Benchmark for YbTaO4 (P2/c)

Volume: calculated: PBEsol 11.65 Å³/atom; SevenNet-0+D3(BJ) (machine-learned potential) 12.34 Å³/atom; r2SCAN 11.89 Å³/atom | experiment: 11.96 Å³/atom (diffraction)
Net moment: calculated: r2SCAN 0.167 μB/atom | experiment: 0.249 μB (saturation moment per atom, M' monoclinic, powder, isothermal magnetization up to 14 T)